* ordered Sn0.5Ge0.5O2 (space group P-421m), neutral Sn vacancy defect, 24-atom cell: DFT-PBEsol calculated largest eigenvalue gap in the neighborhood of the Fermi level 1.124 eV, calculated energy separation between the highest filled and lowest empty states 0.000 eV
* InAl3C3 (space group P-6m2), Sn replacing Al (4-fold site), 16.7% Sn: DFT (r2SCAN) average DOS within approximately ±0.4 eV of the Fermi level 0.188 states/eV per atom
* YAlSi (space group Cmcm), (110) surface, 7.5 Å film: DFT (LDA) average DOS within approximately ±0.2 eV of the Fermi level 0.569 states/eV per atom
* ordered Ge0.875Sn0.125 (space group P3m1), Bi replacing Sn, 1 in 4: DFT-PBE calculated energy separation between the highest filled and lowest empty states 0.000 eV
* TaVN2 (space group Imm2), (100) facet, 5.8 Å film: MACE-MPA-0 (machine-learned potential) surface energy per unit area 1.88 J/m^2
* MnRh (space group Pm-3m): DFT-PBEsol volume per atom 13.3 A^3/atom [experiment: volume 14.20 Å³/atom (diffraction)]
* VSiC2 (space group P3m1), (11-20) facet, 6.2 Å film: DFT-PBE workfunction 4.14 eV
* Ca2WMoO8 (space group I-4): DFT (r2SCAN) (remark: doubtful) electron band mass 3.94 m₀
* Pb2ZrNbO6 (space group Fm-3m): MACE-MPA-0 (machine-learned potential) volume per atom 14.3 A^3/atom
* CoAg2Al3 (space group P3m1), Ge replacing Al (site 3 of 3), 1 in 12: SCAN (remark: doubtful: it includes the strain energy of another functional's geometry) substitutional energy 0.66 eV
* CeSn3, (111)-oriented film, about 8 Å thick: DFT-PBE workfunction 3.86 eV
* metallic silver (Ag), (001) facet, 6.1 Å film: DFT-PBEsol average nearest-neighbor distance ⟨d_NN⟩ 2.839 Å, z_max − z_min of the slab's atomic positions 3.980 Å, smallest interatomic separation 2.839 Å
* In2Al3P2As3 (space group R3m), (11-20) surface, 6.1 Å film: DFT (LDA) average nearest-neighbor distance ⟨d_NN⟩ 2.424 Å, z_max − z_min of the slab's atomic positions 4.846 Å, smallest interatomic separation 2.308 Å
* scandium orthotantalate (ScTaO4) (space group I41md): DFT-PBEsol m_h* (harmonic average over directions) 2.173 m₀, isotropic shear modulus μ (Hill approximation) 92.60 GPa, E_Hill 243.1 GPa, elastic tensor component C11 447.0 GPa, elastic tensor component C12 25.20 GPa
* ordered Mg0.5Zn0.5O (space group Cm), (010) facet, 8.2 Å film: DFT-PBEsol electron affinity (EA) 3.63 eV
* In3AsSb2 (space group Imm2): DFT-PBEsol volume per atom 32.1 A^3/atom